Simulation summary

| crystal | space group | case | theory | remark | result | measured |
|---|---|---|---|---|---|---|
| EuHBr(100) surface | P4/nmm | slab thickness = 8.1 Å | HSE | - | maximum site-projected spin moment 6.730 μB | - |
| Li2VGeO5 | P4/nmm | - | optB88-vdW | - | maximum site-projected spin moment 0.963 μB | - |
| TiMnO4 | P2/c | (001) surface, 7.3 Å film | PBEsol+U | not the ground state | maximum site-projected spin moment 3.020 μB | - |
| ZnMoO4 | P2/c | Br substituting for O (2-fold site), 1 in 16 | HSE | doubtful: two programs disagree under PBEsol | maximum site-projected spin moment 0.488 μB | - |
| TaSr$_{15}$O$_{16}$ | Im$\bar{3}$m | - | r²SCAN | doubtful | maximum site-projected spin moment 0.086 μB | - |
| TaTiO$_4$ | - | film, in (010) orientation,, thickness ≈ 11 Å, indices referred to the ordered cell, Se substituted for the outermost O | HSE | - | maximum site-projected spin moment 0.727 μB | - |
| U$_2$CaSrO$_8$ | P2/m | neutral O monovacancy (site 2 of 4), 24 atoms per supercell | GGA-PBEsol | doubtful | maximum site-projected spin moment 0.808 μB | - |
| Al$_2$FeBiO$_6$ | R3 | - | TASK | not the ground state | maximum site-projected spin moment 4.203 μB | - |
| V$_2$NiMnO$_7$ | C2 | - | GGA-PBEsol | not the ground state | maximum site-projected spin moment 3.813 μB; mixing enthalpy with respect to C2/m Ni$_2$V$_2$O$_7$ and C2/m Mn$_2$V$_2$O$_7$ -3.956 meV/atom | - |
| VZrHfS$_6$ | Cm | nanosheet, 2L | HSE06+D3(BJ) | - | maximum site-projected spin moment 1.070 μB | - |
| PuRb$_2$O$_2$Cl$_4$ | C2/m | - | GGA-PBEsol | - | maximum site-projected spin moment 1.631 μB | - |
| AlVO$_3$(110) surface | P2$_1$/m | slab thickness = 10.4 Å | r²SCAN | not the ground state | maximum site-projected spin moment 1.665 μB | - |
| CuAgF$_3$(100) surface | Pnma | slab thickness = 8.3 Å | HSE | - | maximum site-projected spin moment 0.846 μB | - |
| CrLiGe$_2$O$_6$ | C2/c | - | HISS | - | maximum site-projected spin moment 2.565 μB | CrLiGe2O6 (monoclinic pyroxene, low-temperature, P21/c): ordered moment = 2.33 μB (powder, for Cr, neutron diffraction) |
| ZrFeBr$_6$ | C2/m | Te at the Br position (site 2 of 2), on 1 of 24 sublattice sites | TASK | doubtful: the run may have ended in a false, metastable or unconverged electronic or spin state | maximum site-projected spin moment 3.790 μB | - |
| UNCl | P4/nmm | (100) surface, 3.8 Å film | MS1 | - | maximum site-projected spin moment 1.979 μB | - |
| CrSrF$_4$ | I4/mcm | - | r²SCAN | - | maximum site-projected spin moment 3.245 μB | - |
| Pd$_2$FeO$_6$ | P$\bar{3}$1m | - | rVV10 | - | maximum site-projected spin moment 1.653 μB | - |
| α-FeMoO4 | C2/m, no. 12 | - | HSE12s | - | maximum site-projected spin moment 3.584 μB | - |
| Mg5MnPt6 | Immm | (001) surface, 12.4 Å film | HSE | - | maximum site-projected spin moment 4.356 μB | - |
| OsNaKCl$_6$ | P312 | - | GGA-PBEsol | - | maximum site-projected spin moment 1.214 μB | - |
| Sr2CuOsO6 | I4/m | - | HISS | - | maximum site-projected spin moment 1.135 μB | - |
| Na2UI6 | R-3 | sheet, 2 layers | r²SCAN+D3(BJ) | - | maximum site-projected spin moment 2.087 μB | - |
| Ta$_2$CuO$_6$(100) surface | Imm2 | slab thickness = 5.7 Å | HSEsol | - | maximum site-projected spin moment 0.724 μB | - |
| RuCs$_4$O$_4$ | I4/m | - | Hartree-Fock | not the ground state | maximum site-projected spin moment 1.471 μB | - |
| RhNiKCl$_6$ | P312 | - | r²SCAN | - | maximum site-projected spin moment 1.586 μB | - |
| Ba3EuH4Cl4 | I4mm | - | LDA+U | - | maximum site-projected spin moment 6.760 μB | - |
| Ti$_2$ZnMnO$_6$ | R3 | In at the Zn position, on 1 of 4 sublattice sites | PBEsol+U | - | maximum site-projected spin moment 4.591 μB | - |
| pyrite-type FeF$_2$ | - | - | MS0 | - | maximum site-projected spin moment 3.742 μB | FeF2 (rutile, P42/mnm): ordered moment = 3.93 μB (single crystal, for Fe, high-energy nonresonant magnetic x-ray diffraction) |
| tetragonal NbCeO$_4$(001) surface | - | slab thickness = 11.2 Å | HSE | - | maximum site-projected spin moment 0.979 μB | - |
| NiBa$_3$Ge$_2$O$_8$ | P$\bar{3}$m1 | - | BEEF-vdW | - | maximum site-projected spin moment 1.617 μB | - |
| PuCl3 | P63/m | (0001) surface, 6.2 Å film | MVS | - | maximum site-projected spin moment 4.968 μB | - |